Computed values

Q: What does HSE give for trigonal In2Al2P3As in P3m1 (at the lattice parameters of Ga2Al2P3As)?
A: The theoretical minimum direct band gap is 2.191 eV.

Task: estimate the PET-OMat-S (machine-learned potential) result for rock salt indium arsenide in Fm-3m (+2% equibiaxial strain in (001), other strain components zero).
Answer: frequency of the lowest Γ-point optical mode (negative values denote imaginary frequencies) 59.14 cm^-1

Task: estimate the DFT-LDA result for monoclinic Sr2Cd4AlInSi2 in C2.
Answer: DOS near EF (about ±0.2 eV) 0.233 states/eV per atom

As measured, ZrS3 (P21/m) has a = 5.12, b = 3.62, c = 8.98 Å (powder X-ray diffraction, on the paper's own axes). As measured, unstrained ZrS3 (monoclinic, P21/m) has a density of 3.66 g/cm³ (298 K).
Q: What does HSE06+D3 give for monoclinic ZrS3 (zirconium trisulfide) in P21/m (ε_[100] = -2%, uniaxial)?
A: The lattice parameter a is 5.021 Å, the cell length b is 3.630 Å, the lattice parameter c is 9.186 Å, the D_calc is 3.743 g cm⁻³, the avg. NN distance rNN is 2.323 Å and the shortest Zr–X distance (X in the first shell) is 2.597 Å.

Q: What does DFT-LDA give for tetragonal calcium lead chloride CaPbCl4 in P4/mmm?
A: The Voigt–Reuss–Hill shear modulus is 15.10 GPa, the Young's modulus E in the Hill approximation is 41.17 GPa, the elastic stiffness coefficient c11 is 68.98 GPa, the elastic stiffness coefficient c12 is 50.45 GPa and the elastic stiffness coefficient c13 is 29.40 GPa.

Task: estimate the r²SCAN result for monoclinic cesium rubidium aluminum sulfide CsRbAl2S4 in C2.
Answer: static dielectric constant 7.7

Q: What does r²SCAN give for rhombohedral BaV2As2O11 in R-3m (at the lattice parameters of BaTa2As2O11) (remark: without LO-TO splitting)?
A: The highest-frequency Γ mode without LO–TO splitting is 899 cm^-1.

Q: What does HSE give for tetragonal cadmium tin selenide CdSn3Se4 in P4/mmm?
A: The DOS near EF (about ±0.2 eV) is 0.046 states/eV per atom.

Task: estimate the r²SCAN result for CsNaCdO2 in C2/m.
Answer: cell volume per atom 18.9 Å^3/atom

Q: What does GGA-PBEsol give for orthorhombic Ti-Nb-Al compound Ti2NbAl3 in Cmmm?
A: The frequency of the lowest Γ-point optical mode (negative values denote imaginary frequencies) is 216.2 cm^-1.

Task: estimate the DSH result for 2H delafossite silver aluminate (sheared by +1.12% between the [11-20] and [0001] axes).
Answer: theoretical minimum direct band gap 4.607 eV

Q: What does BEEF-vdW give for tetragonal Ga7PSb6 in I-4m2?
A: The ΔEf is -0.17 eV per atom.